monoclinic MgSe₅Sn₄ (space group C2/m, No. 12), substitutional gallium on the tin site (Ga(Sn)) (site 2 of 2), 1/12 substitution
functional: r2SCAN meta-GGA
unit-cell edge length a: 7.175 Å
cell parameter along the b axis: 4.143 Å
lattice constant c: 17.63 Å
volumetric strain based on volume per atom: -0.467 %

(001) monoclinic F₃Nb₂O₂ surface (space group C2/c, No. 15), 8.1 Å slab
functional: SOGGA
N(E) within ~0.2 eV of EF: 0.395 states/eV per atom

tetragonal Ag₂Au (space group I4/mmm, No. 139), substitutional palladium on the silver site (Pd(Ag)), 1/18 substitution
functional: MVS
remark: doubtful
N(E) within ~0.4 eV of EF: 0.242 states/eV per atom

cubic perovskite GeO₃Pb
functional: r2SCAN meta-GGA
bulk elastic modulus: 193 GPa
measured: bulk modulus = 196 GPa (powder, Birch-Murnaghan fit to diamond-anvil-cell P-V data)

rock-salt CrN (space group Fm-3m), (001) surface, 6.1 Å film
functional: r2SCAN+rVV10
remark: not the ground state
N(E) within ~0.2 eV of EF: 0.731 states/eV per atom
spin polarization P close to the Fermi level: 97.21 %
maximum local spin moment: 3.087 μ_B

rhombohedral ordered AlAs₀.₆Sb₀.₄ (space group R3m, No. 160)
functional: DFT-LDA
calculated electronic band gap: 0.51 eV

orthorhombic Cu₄InNi₂Sn (space group Imma, No. 74)
functional: HISS
calculated electronic band gap: 0.00 eV

(110) tetragonal PtTa surface (space group P4/mmm, No. 123), 13.8 Å slab
functional: DFT (PBEsol)
E_surf: 2.89 J/m^2

(010) monoclinic Cu₂GaY₂ surface (space group C2/c, No. 15), 10.8 Å slab
functional: HSE06 hybrid DFT
E_vac − EF: 3.32 eV

orthorhombic CaO₄Y₂ (space group Cmcm, No. 63), substitutional strontium on the yttrium site (Sr(Y)), 1/8 substitution
functional: HSE06 hybrid DFT
calculated maximum bandgap in the neighbourhood of the Fermi energy: 3.066 eV
calculated energy of the lowest unoccupied state relative to the highest occupied state: 1.765 eV
M_tot per cell: 1 μ_B
maximum local spin moment: 0.633 μ_B

(010) orthorhombic O₂Te surface (space group Fdd2, No. 43), 7.9 Å slab
functional: r2SCAN+D4
ionisation energy: 6.43 eV

monoclinic B₂CuO₅Ra (space group C2, No. 5)
functional: RS-DDH
calculated energy of the lowest unoccupied state relative to the highest occupied state: 4.575 eV
maximum local spin moment: 0.741 μ_B

filled skutterudite P₁₂Ru₄Th, neutral phosphorus-site vacancy (V(P)), relative to the pure elements, supercell of 34 atoms
functional: HSE06 hybrid DFT
remark: doubtful: it includes the strain energy of another functional's geometry
ΔEf: 4.08 eV

monoclinic BiSe₄Te (space group P2/m, No. 10), free-standing 2D crystal, 1 ML
functional: HSE06+D3(BJ)
E_vac − EF: 5.94 eV

PbBi2Te2Se2 (space group P2/m)
functional: r2SCAN+rVV10
directionally averaged hole effective mass (harmonic mean): 0.212 mₑ
mixing energy relative to PbBi₂Te₄ and PbBi₂Se₄ in the R3̄m structure: 23.94 meV/atom

Sr2UCoO6 (space group Fm-3m)
functional: DFT (PBEsol)
heat of formation: -2.62 eV per atom